| formula | space group | system | functional | remark | volume [Å³ per atom] | experiment |
|---|---|---|---|---|---|---|
| Mn4Si7 | P-4c2 | - | PET-OMAD-S (machine-learned potential) | - | 11.6 | volume 12.16 Å³/atom (diffraction) |
| Zr4Ta2SiC4 | C2/m | at 2 GPa | DFT-PBEsol | - | 14.1 | - |
| Ti3Co13 | P-6m2 | - | DFT (r2SCAN) | doubtful | 11.4 | - |
| Co2Au2GaSb | P-6m2 | - | SevenNet-l3i5 (machine-learned potential) | - | 15.8 | - |
| NiAs-type ScTe | - | - | DFT-PBEsol | - | 24.4 | - |
| BaLi4Bi2 | R-3m | - | PET-OMat-S (machine-learned potential) | - | 26.4 | - |
| SrPdP6 | C2/m | - | sX-LDA | - | 20.2 | - |
| Sc4HfNi5 | P4/mmm | - | DFT-PBEsol | - | 15.4 | - |
| C8H6N2S6 | P21/c | at 1 GPa | HSE06+D3 | - | 13.0 | C8H6N2S6 (P21/c) at ambient pressure: volume 13.60 Å³/atom (150 K, diffraction) |
| Cd3HgS4 | R3m | +1% biaxial strain in the (11-20) plane | DFT-PBEsol | - | 25.2 | - |
| YGe3 | Cmcm | +1% biaxial strain in the (100) plane | hybrid DFT (HSE06) | - | 20.8 | - |
| wurtzite CdO | P63mc | -1% uniaxial strain along [11-20] | DFT (LDA) | - | 15.4 | unstrained CdO (Fm-3m): volume 12.94 Å³/atom (diffraction) |